Calculated properties

Within DFT (r2SCAN), Fe2NiPt2 in C2/m is found to have a net spin moment of 1.57 μB per atom.
AgBa₂BS₄ in Amm2 was studied in r2SCAN+rVV10, where its ΔE_f equals -1.45 eV/atom.
Within DFT (r2SCAN), Sr₂La₂O₅ (strontium lanthanum oxide) in Cmcm is found to have a calculated minimum direct energy gap of 3.35 eV.
Ho₂ReOsB₄ (holmium rhenium osmium boride) in Pmn2₁ was studied in DFT (PBE), where its calculated density equals 12.45 g/cm^3, its formation energy ΔE_cp relative to the most competing phases equals 6 meV/atom and its DOS(E_F) equals 0.52 per eV per atom.
Measurements on RbTaO3 (C2/m) find a volume of 16.53 Å³/atom (diffraction). rubidium tantalate in Pm3̄m was studied in r2SCAN+rVV10, where its atomic volume equals 13.0 Å³ per atom.
antifluorite dilithium telluride was studied in DD-r2SCANH with spin-orbit coupling, where its E_g^dir − E_g (DD-r2SCANH) equals 0.90 eV.
Fr4BaU3O12 in Im-3 was studied in hybrid DFT (HSE06), where its calculated band gap equals 3.94 eV.
Mn3GeO5 in C222 was studied in r2SCAN+U, where its calculated density equals 4.22 g/cm^3 and its formation energy ΔE_cp relative to the most competing phases equals 77 meV/atom.
Within r2SCAN+U, 6H-strontium manganese trioxide in P6₃/mmc is found to have a calculated density of 5.56 g/cm^3 and a formation energy ΔE_cp relative to the most competing phases of 7 meV/atom.
CrMoF₆ (chromium molybdenum fluoride) in Fm3̄m was studied in DFT (r2SCAN), where its largest local moment equals 2.34 μB, its magnetisation μ_0M equals 0.00 T and its magnetic energy difference ΔE = E_other − E_FM (lowest-energy other order) equals -123 meV per magnetic atom.
TaCsB₂O₆ in Pmn2₁ (gap: HSE06) was studied in the Bethe-Salpeter equation (on r2SCAN's bands, from HSE06's gap), where its first bright exciton energy (based on the HSE06 gap) equals 4.52 eV.
Th₄Pa₃Ru₃ intermetallic in P6₃mc was studied in PET-OMat, quasi-harmonic to first order, on a structure that the potential relaxed and DFT didn't, where its average linear thermal expansion coefficient at 300 K (machine-learning potential) equals 11.8 ×10⁻⁶ K⁻¹, its linear thermal expansivity α averaged over 300–1000 K with a machine-learned force field equals 12.0 ×10⁻⁶ K⁻¹, its mean Grüneisen constant at 300 K using a machine-learned force field equals 1.64, its thermal pressure coefficient at 300 K from a machine-learning potential equals 2.62 MPa/K, its lattice thermal expansion coefficient (1/a)(da/dT) at 300 K with an ML potential equals 14.2 ×10⁻⁶ K⁻¹ and its b-axis CTE at 300 K (ML potential) equals 14.2 ×10⁻⁶ K⁻¹.
Within DFT (r2SCAN), KBe₄As₃ (potassium beryllium arsenide) in R3̄m (non-spin-polarized) is found to have an atomic volume of 17.3 Å³ per atom.
Li₅BiO₄ (lithium bismuth oxide) in P2₁/m was studied in DFT (r2SCAN), where its calculated density equals 4.84 g/cm^3, its formation energy ΔE_cp relative to the most competing phases equals 58 meV/atom and its cohesion energy equals 3.94 eV/atom.
OsC₂O₂I₂ in C2/c was studied in r2SCAN+D3, where its ΔE_f equals -0.60 eV/atom.
Within r2SCAN+rVV10, CoRe2O8 in C2/m is found to have a ΔE_f of -1.67 eV/atom.
Cs₂CuVCl₆ (cesium copper vanadium chloride) in P3̄m1 was studied in r2SCAN+U+rVV10, where its ΔE_f equals -1.71 eV/atom.
Within hybrid DFT (HSE06), HgAuF4 in P-1 is found to have a calculated band gap of 2.81 eV.
Tl₂CrCl₄ (thallium chromium chloride) in I4/mmm was studied in DFT (r2SCAN), where its net spin moment equals 0.57 μB per atom.
Within DFT (PBE), HgSiS₃ in F222 is found to have an atomic volume of 39.5 Å³ per atom.
BaCaSnS₄ (barium calcium tin sulfide) in I4̄ was studied in DFT (PBE), where its ΔE_f equals -1.34 eV/atom.
CsGeSbS4 in P21 was studied in DFT (PBE), where its atomic volume equals 31.5 Å³ per atom.
Within DFT (r2SCAN), Hf2Ni2Hg in Cmmm is found to have a ΔE_f of -0.40 eV/atom.
Within DFT (PBE), MgNiMnF₆ (magnesium nickel manganese fluoride) in Cm is found to have a calculated density of 3.83 g/cm^3, a formation energy ΔE_cp relative to the most competing phases of 35 meV/atom and a cohesion energy of 4.41 eV/atom.
Within DFT (r2SCAN), barium metatantalate in P3̄1m is found to have a ΔE_f of -3.27 eV/atom.
barium tetraborate in C2 was studied in DD-r2SCANH with spin-orbit coupling, where its calculated band gap equals 10.33 eV.
potassium difluorophosphate in P4̄ was studied in hybrid DFT (HSE06), where its calculated band gap equals 7.24 eV.
Within PBEsol+DMFT at 600 K, paramagnetic, CoMoI5 in C2/m (double counting: following, kelvin: 600) is found to have a PM-phase electronic gap within DMFT of 0.0 eV, a largest long-lived local moment of the paramagnet along a single axis from dynamical mean-field theory of 2.1 μB and a largest unscreened (instantaneous) local moment along one axis within DMFT of 2.51 μB.
Within DFT (r2SCAN), CrTiO4 in I41md is found to have a ΔE_f of -2.70 eV/atom.
Within DFT (r2SCAN), rock-salt zirconium monophosphide is found to have a ΔE_f of -1.51 eV/atom.
Within DFT (r2SCAN), magnesium bromate in R3̄ is found to have a calculated density of 3.46 g/cm^3 and a cohesion energy of 2.88 eV/atom.
Within hybrid DFT (HSE06), MnRuCl₆ (manganese ruthenium chloride) in C2/c is found to have an E_g^HSE06 of 0.48 eV.